First-principles data

| crystal | space group | case | theory | cell volume per atom [Å³ per atom] | lab value |
|---|---|---|---|---|---|
| Ag2HgGeSSe3 | Cm | - | DFT-HSE06 | 25.9 | - |
| SiC | Ama2 | - | rev-vdW-DF2 | 11.3 | SiC (R3m): volume = 10.36 Å³/atom (diffraction) |
| low cristobalite (SiO2) | - | - | PET-OMat-S (machine-learned potential) | 15.3 | volume = 14.27 Å³/atom (diffraction) |
| PbZnSn2Sb4 | I-4 | at 4.5 GPa | DFT-r2SCAN | 32.8 | - |
| WFe2Ni | P4/mmm | at 7.5 GPa | DFT-PBEsol | 11.1 | - |
| Rb2PbZnF6 | Fm-3m | at 7.5 GPa | vdW-DF | 16.8 | - |
| AuAgIn4 | P4/mmm | - | PET-MAD-S 1.6 (machine-learned potential) | 24.0 | - |
| CsNaPo | P4/nmm | - | DFT-PBEsol | 41.7 | - |
| Ga5AlAs6 | P3m1 | - | PET-OMAD-S+D3(BJ) (machine-learned potential) | 22.0 | - |
| Ti3Ir2Pt | P4/mmm | +1.2% biaxial strain in the (001) plane | DFT-PBEsol | 15.0 | - |
| Ag2CdGeSe4 | I-4 | - | DFT-PBEsol | 25.7 | - |
| Cs2BaZn2Se3S | Cm | - | PET-OMat-S (machine-learned potential) | 34.5 | - |
| CaTiSb2 | R3m | - | MACE-MPA-0 (machine-learned potential) | 26.7 | - |
| ZnSiAs2 | R3m | +2% biaxial strain in the (11-20) plane | optB88-vdW | 23.5 | - |
| SnGe2C | R3m | at 2 GPa | vdW-DF-cx | 19.3 | - |
| rock-salt SrS | Fm-3m | +0.8% uniaxial strain along [111] | mBEEF | 28.2 | unstrained SrS (Fm-3m): volume = 27.14 Å³/atom (diffraction) |
| K3InBr4 | I4/mmm | - | r2SCAN+SOC | 36.2 | - |
| MgO | R3m | - | HSEsol | 11.7 | MgO (Fm-3m): volume = 9.34 Å³/atom (300 K, diffraction) |
| SrMgTiPt2 | I-4m2 | - | DFT-HSE06 | 21.1 | - |
| LaYGaAl | F-43m | - | DFT-HSE06 | 25.1 | - |
| CsYHgF6 | P312 | +1% uniaxial strain along [0001] | DFT-r2SCAN | 22.6 | - |
| Hf2SnS4Se2 | P3m1 | - | SevenNet-l3i5+D3(BJ) (machine-learned potential) | 22.9 | - |
| Mg2NiIr | Fm-3m | - | DFT-PBEsol | 14.2 | - |
| Sc3SeS | P2/m | - | DFT-r2SCAN | 20.8 | - |